First-principles data

Sr impurity in a 10 nm Ga18In18N36 layer
functional: HSE06 multiphonon and radiative capture in SRH statistics
log10 of the nonradiative SRH lifetime: -8.83 s

CsBa4Au5 [Cmcm], (010) surface
functional: DFT-PBE
surface formation energy: 0.04 J/m^2

MoC/HfO2 (1.8 nm)/SiO2 (0.4 nm) stack with 1 Sc in the cap plane, 3 N in the O plane and 2 Re in the contact plane
functional: DFT-PBE
work of separation W_sep: 6.39 J/m^2

InAs at +2% strain
functional: VASP (HSE06, coarse mesh)
radiative recombination rate constant B: 0.416 10⁻¹⁰ cm³/s
log10 of the direct hole Auger coefficient Cp: -25.94 cm⁶/s
intervalley separation from Γ to the lowest X or L valley: 1.20 eV

CsCu4S3 [P4/mmm, no. 123]
functional: DFT-PBE
atomic volume: 19.4 A^3/atom

Cl–Si–O–Si–Cl dimers
functional: DFT-PBE
strain and crowding energy E_strain+crowding: 0.43 eV per dimer
E_ion: 5.64 eV

Tb2NiIr [Pmc21]
functional: DFT-r2SCAN
atomic volume: 20.8 A^3/atom

RuP [Pnma]
functional: DFT-r2SCAN
atomic volume: 13.5 A^3/atom

SrPdAs(0001) surface [P63/mmc, no. 194]
functional: r2SCAN+rVV10
surface formation energy: 1.27 J/m^2

BaTlGeH [P3m1, no. 156]
functional: DFT-HSE06
theoretical Eg (direct): 0.23 eV

CuHgCl3 [C2/c, no. 15]
functional: r2SCAN+rVV10
mass density: 5.37 g/cm³
decomposition energy (negative if stable): 35 meV atom⁻¹
atomisation energy per atom: 2.50 eV/atom

Si: the Si(001) surface with 1 Cl, 1 Ge and 3 Si added, structure de6c83
functional: our DFT code (PBEsol)
energy relative to the starting structure: 0.08 eV

4H polytype of SiC containing 10^20.5 Al atoms/cm³ and 10^17.2 Sn atoms/cm³ as dopants after growth at 2200 °C in a 10^−1 bar hydrogen ambient with anion share 1
functional: HSE06 defect energies in mass action
remark: hydrogen from H2 or its compound with the anion, whichever gives it the lower chemical potential
log₁₀ of the free-hole density nh in cm⁻³: 19.75
solute supersaturation Δμ: 0.206 eV

γ-La, spin polarisation off
functional: DFT-r2SCAN
atomic volume: 38.3 A^3/atom
observed: La (Fm-3m): volume = 37.03 Å³/atom (diffraction)

PdTl2(211) surface [I4/mcm, no. 140]
functional: r2SCAN+rVV10
electron work function: 3.88 eV

LiNiP [P4/nmm]
functional: r2SCAN+rVV10
formation energy: -0.64 eV/atom